Computed values

tetragonal Sc5Tl3 (#140) was studied in r2SCAN, from the Fermi surface, where its mean plasma frequency equals 1.72 eV. Within PBE, from the Fermi surface, hexagonal Ba3NTe (#194) is found to have a mean plasma frequency of 2.65 eV. hexagonal ThCo3Ni2 (#191) was studied in r2SCAN, from the Fermi surface, where its mean plasma frequency equals 3.15 eV. Hf2SeBr5 (Amm2) was studied in r2SCAN, from the Fermi surface, where its mean plasma frequency equals 2.01 eV. trigonal RhSn4 (#152) was studied in r2SCAN, from the Fermi surface, where its mean plasma frequency equals 2.27 eV. Nb2Pd (P-3m1) was studied in r2SCAN, from the Fermi surface, where its mean plasma frequency equals 6.37 eV. Within r2SCAN+rVV10, from the Fermi surface, YTe5 (P4/nmm) is found to have a mean plasma frequency of 6.98 eV. cubic Li2GaGe (#225) was studied in PBE, from the Fermi surface, where its mean plasma frequency equals 7.92 eV. tetragonal Mn2FeNi2 (#139) was studied in r2SCAN, from the Fermi surface, where its mean plasma frequency equals 4.25 eV. Within r2SCAN, from the Fermi surface, orthorhombic W2MoMn3B4 (#38) is found to have a mean plasma frequency of 2.24 eV. tetragonal Sr7Tl6I2 (#139) was studied in r2SCAN+rVV10, from the Fermi surface, where its mean plasma frequency equals 4.05 eV. As measured, TaSe2 (P63/mmc) has a plasma energy of 0.746 eV (single crystal, along c, polarised reflectivity). Within r2SCAN, from the Fermi surface, 1T-TaSe2 (P-3m1) is found to have a mean plasma frequency of 4.55 eV. orthorhombic Ca4NiN3 (#38) was studied in r2SCAN+rVV10, from the Fermi surface, where its mean plasma frequency equals 2.63 eV. Within r2SCAN, from the Fermi surface, monoclinic Ac3Cu2Ge4 (#12) is found to have a mean plasma frequency of 2.61 eV. La2Zn5Sn (Cmcm) was studied in r2SCAN+rVV10, from the Fermi surface, where its mean plasma frequency equals 2.76 eV. tetragonal Lu2CoGa8 (#123) was studied in r2SCAN, from the Fermi surface, where its mean plasma frequency equals 5.21 eV. hexagonal NdPt6B2 (#191) was studied in r2SCAN+rVV10, from the Fermi surface, where its mean plasma frequency equals 5.50 eV. Within r2SCAN+rVV10, from the Fermi surface, monoclinic ordered Ta0.5Nb0.5Te2 (#10) is found to have a mean plasma frequency of 3.57 eV. Within PBE, from the Fermi surface, Zr3In (I4/mmm) is found to have a mean plasma frequency of 3.65 eV. Within r2SCAN, from the Fermi surface, V2FeH2 (I4/mmm) is found to have a mean plasma frequency of 2.48 eV. Within r2SCAN+rVV10, from the Fermi surface, orthorhombic Ba2GeP (#62) is found to have a mean plasma frequency of 1.65 eV. Within r2SCAN, from the Fermi surface, SrIn2 (Imma) is found to have a mean plasma frequency of 2.95 eV. orthorhombic ordered VGa0.75Al2.25 (#25) was studied in r2SCAN, from the Fermi surface, where its mean plasma frequency equals 1.14 eV. Within r2SCAN+rVV10, from the Fermi surface, tetragonal Ba5CdSb2 (#140) is found to have a mean plasma frequency of 1.37 eV.